Computed values

With r2SCAN, we obtain for Ga₆AlBN₄As₄ [No. 1] (-1.5% biaxial strain in the (001) plane) a lattice constant a of 6.614 angstrom, a b of 6.674 angstrom, a lattice parameter c of 7.082 angstrom, a mass density of 5.526 g/cc, a nearest-neighbor distance averaged over all atoms of 1.963 angstrom and a shortest Al–neighbor distance in the first coordination shell of 1.851 angstrom.

Calculations on LaPd₄Al₂ [No. 139] with r2SCAN yield a DOS within ~0.2 eV of EF of 0.442 states/eV per atom.

With HSE06+D3, we obtain for C₁₀H₁₂N₂O₄ [No. 2] a mean atomic volume of 8.7 Å³/atom. Measurements on C10H12N2O4 (P-1) find a volume of 9.23 Å³/atom (294 K, diffraction).

With PET-OMat-S (machine-learned potential), we obtain for Ca₂MgPt₄Ge₃ [No. 115] a mean atomic volume of 19.3 Å³/atom.

Calculations on Fe₄Co₃Ni [No. 47] with PBEsol yield a lattice constant a of 2.878 angstrom, a b of 3.907 angstrom, a lattice parameter c of 7.809 angstrom, a mass density of 8.678 g/cc and a nearest-neighbor distance averaged over all atoms of 2.415 angstrom.

Calculations on TbPtC₂ [No. 38] (+1% uniaxial strain along [100]) with HSE12s yield a calculated bandgap of 0.00 eV.

With HSE03, we obtain for USb [No. 221] a mean atomic volume of 26.5 Å³/atom. Experiment gives USb (Fm-3m) a volume of 29.45 Å³/atom (diffraction).

With PBEsol, we obtain for Sr₂CaO₂I₂ [No. 12] an average electron effective mass of 0.38 m_e.

With PET-MAD-S 1.6 (machine-learned potential), we obtain for In₃AlP₂Sb₂ [No. 8] a formation energy from the elements of -0.31 eV/atom.

With r2SCAN+rVV10, we obtain for TiW₂O₈ [No. 164] (remark: doubtful: it includes the strain energy of another functional's geometry) a formation energy from the elements of -2.52 eV/atom.

With HSE06, we obtain for L12 AgCu₃ [No. 221] a longitudinal sound velocity vl (polycrystalline) of 4.287 km s⁻¹, a shear sound speed (polycrystalline) of 2.124 km s⁻¹ and a θD from the mean sound velocity of 298.1 K.

Calculations on PbCdSe₂ [No. 122] with PBEsol yield an average electron effective mass of 0.47 m_e.

Calculations on Fe₃Sn [No. 223] with HSE06 yield a calculated bandgap of 0.00 eV.

With SevenNet-l3i5 (machine-learned potential), we obtain for CaZn [No. 221] a total-energy difference E − E_Cmcm of 14.31 meV per atom.

With HSE06+D3(BJ), we obtain for C₆N₆O₃ [No. 14] (at 2 GPa) a mean atomic volume of 11.8 Å³/atom. In the lab, C6N6O3 (P21/c) at ambient pressure shows a volume of 13.90 Å³/atom (293 K, diffraction).

With PET-OMat-S (machine-learned potential), we obtain for Cu₂CdGeSe₂Te₂ [No. 42] (-1.6% uniaxial strain along [100]) a mean atomic volume of 26.5 Å³/atom.